BiI3 (R-3c) / DFT-PBE / formation energy from the elements: -0.41 eV/atom [experiment: BiI3 (R-3): formation enthalpy = -151 kJ/mol (298 K)]
SrCO$_{3}$ (P2$_{1}$/m, #11) / DFT-PBE / formation energy from the elements: -2.28 eV/atom [experiment: SrCO3 (Pnma): formation enthalpy = -1220.1 kJ/mol, or -2.5291 eV/atom (298 K)]
AlMgY (Imma, #74) / DFT-PBE / formation energy from the elements: -0.29 eV/atom
Ca2NpSnN (P4/mmm) / DFT-r2SCAN / formation energy from the elements: -0.99 eV/atom
ZrMn$_{11}$Si$_{16}$O$_{48}$ (C222, #21) / r2SCAN+U+rVV10 / formation energy from the elements: -2.75 eV/atom
Li$_{2}$HF$_{3}$ (R$\bar{3}$m, #166) / DFT-PBE / formation energy from the elements: -2.52 eV/atom
Co3PtH (Pm-3m) / DFT-PBEsol / formation energy from the elements: -0.06 eV/atom
AlCoNa$_{2}$O$_{4}$ (C2/m, #12) / r2SCAN+U / formation energy from the elements: -2.20 eV/atom
NiCaO$_{3}$ (Pnma, #62) / r2SCAN+U / formation energy from the elements: -1.83 eV/atom
PN$_{3}$S$_{2}$Cl$_{2}$F$_{2}$ (P1, #1) / r2SCAN+D4 / formation energy from the elements: -0.62 eV/atom
Mn$_{2}$AgTlTe$_{4}$ (I$\bar{4}$, #82) / r2SCAN+rVV10 / formation energy from the elements: -0.32 eV/atom
PdRhMnSb (F$\bar{4}$3m, #216) / DFT-r2SCAN / formation energy from the elements: -0.42 eV/atom
orthorhombic ZnSiN$_{2}$ (Pna2$_{1}$, #33) / r2SCAN+rVV10 / formation energy from the elements: -1.02 eV/atom
CsICl$_{2}$ (Pnnm, #58) / r2SCAN+rVV10 / formation energy from the elements: -1.36 eV/atom [experiment: CsICl2 (R-3m): formation enthalpy = -511 kJ/mol (powder, reaction calorimetry with aqueous silver nitrate)]
α-ZrSi (Pnma) / DFT-PBE / formation energy from the elements: -0.94 eV/atom [experiment: formation enthalpy = -37 kcal/mol (FeB type, 298 K)]
Au$_{4}$Lu$_{3}$Ca (Im$\bar{3}$m, #229) / DFT-r2SCAN / formation energy from the elements: -0.89 eV/atom